First-principles data

GGA-PBEsol predicts that Au₅Pd₄(100) surface (space group I4/mmm) (8.5-Å-thick slab) has a surface energy of 1.7 J m-2. r2SCAN meta-GGA predicts that a Sb_As center (site 2 of 5) in BeAs₂ (space group C2/c) (1 out of 16) has a lattice parameter a of 10.78 Å, a b of 10.79 Å, a unit cell dimension c of 8.409 Å, a doped-site bond distance d_avg, averaged over the 4 nearest neighbours of 2.498 Å and a ΔV_atom/V_atom of 2.253 %. MACE-MPA-0 (machine-learned potential) predicts that NiPdP (space group P4/nmm) has a frequency of the lowest Γ-point optical mode (negative values denote imaginary frequencies) of 67.07 cm^-1. HSE06 hybrid DFT predicts that Hf₄CN(110) surface (space group I4₁md) (5.3-Å-thick slab) (remark: doubtful: it includes the strain energy of another functional's geometry) has a surface energy of 2.6 J m-2. PBEsol+DMFT gives MoGe5N8 (space group Pm) (middle pair) a largest lasting magnetic moment of any d shell in the paramagnetic regime of 2.264 μ_B and a largest unscreened (instantaneous) d-shell local moment of 2.626 μ_B. PBEsol+DMFT predicts that a neutral I interstitial in NbVI6 (space group P-31m) (24-atom cell) has a largest lasting magnetic moment of any d shell in the paramagnetic regime of 2.874 μ_B and a largest unscreened (instantaneous) d-shell local moment of 3.086 μ_B. r2SCAN meta-GGA gives a neutral v_Mg center (site 2 of 2) in La₄Mg₃ (space group Cmmm) (Mg-rich environment, 28 atoms per supercell) a defect formation energy of 1.0 eV. HSE06 hybrid DFT gives the (010) surface of Ca2CrNbO6 (space group P21/c) (11.0 Å film) (remark: not the ground state) a surface energy of 1.4 J m-2. r2SCAN meta-GGA gives Sn₂Ni₃ (space group C2/m) a near-Fermi-level density of states (DOS, window half-width ≈ 0.4 eV) of 0.535 states/eV per atom. GGA-PBEsol predicts that ZnNiCoTi(100) surface (space group I4̄m2) (3.8-Å-thick slab) has an electron work function of 4.3 eV. HSE06 hybrid DFT gives a N_O center in In₂BaO₄ (space group I4₁/amd) (1 out of 16) a calculated max. energy gap near E_F of 2.344 eV, a calculated energy gap between occupied and unoccupied states of 2.344 eV, a total spin moment per cell of 1 μ_B and a maximum spin magnetic moment on a single atom of 0.584 μ_B. Measurements on undoped In2BaO4 (monoclinic, P21/c) find a band gap of 2.8 eV (powder, diffuse reflectance). PET-MAD-S 1.6 (machine-learned potential) gives a neutral Scᵢ center in ScY₃Ca₄Te₈ (space group R3̄m) (32-atom supercell, referenced to the pure elements) a defect formation energy of 2.7 eV.